First-principles data

crystal	symmetry	functional	result	observed
Rb5CuO2S	P4/mmm	r²SCAN+rVV10	mass per unit volume 3.44 g/cm³; formation energy ΔE$_{cp}$ relative to the most competing phases 11 meV per atom; atomization energy per atom 3.08 eV/atom	-
Li2Ba3C6S4	R-3m	hybrid DFT (HSE06)	calculated lowest direct bandgap 0.26 eV	-
Li$_3$SbO$_4$	P2/c, #13	hybrid DFT (HSE06)	calculated VBM–CBM gap 5.19 eV	-
FeAuS$_2$	I-42d, #122	DFT (r2SCAN)	maximum atomic magnetic moment μ$_{max}$ 3.35 μ_B; J$_s$ 0.00 T	-
Li$_2$MnAlH$_6$	P-3m1, #164	DFT (r2SCAN)	enthalpy of formation -0.25 eV/atom	-
CsLuHf$_2$O$_6$	P-3m1, #164	r²SCAN+rVV10	mean atomic volume 13.6 A^3/atom	-
NaBaFe2O6	C2/m	DFT (r2SCAN)	magnetic moment 0.00 μ_B/atom	-
BaEuO$_2$	Fd-3m, #227	DFT-PBE	mean atomic volume 18.6 A^3/atom	-
Sc$_4$Ni$_5$Bi$_4$	P-43m, #215	DFT-PBE	calculated VBM–CBM gap 0.00 eV	-
FeOF	Pbca, #61	r²SCAN+U	enthalpy of formation -2.06 eV/atom	-
fergusonite CeNbO$_4$	-	hybrid DFT (HSE06)	calculated lowest direct bandgap 2.91 eV	band gap = 3.25 eV (monoclinic fergusonite, powder, 300 K, diffuse reflectance)
Ho$_2$NiSn$_6$	Cmmm, #65	DFT (r2SCAN)	−ΔE$_{rxn}$ for O$_2$ uptake 10.54 eV per molecule; O$_2$ mass uptake (step 1) 4.4 %	-
Bi2TeSe2	R-3m	r²SCAN+D4	mass per unit volume 7.47 g/cm³; formation energy ΔE$_{cp}$ relative to the most competing phases 4 meV per atom	Bi2TeSe2 (skippenite, R-3m): density = 7.94 g/cm³ (calculated from X-ray cell)
Li$_3$ZnInGe$_2$	R3m, #160	HSE06 with spin-orbit coupling	HSE06 direct–fundamental gap difference including SOC 0.18 eV; SOC-induced band gap narrowing (HSE06) 0.08 eV	-
Mg$_2$HfO$_4$	Fd-3m, #227	hybrid DFT (HSE06)	calculated VBM–CBM gap 6.10 eV	-
KNa$_5$Bi$_2$	R-3m, #166	r²SCAN+rVV10	calculated VBM–CBM gap 0.42 eV	-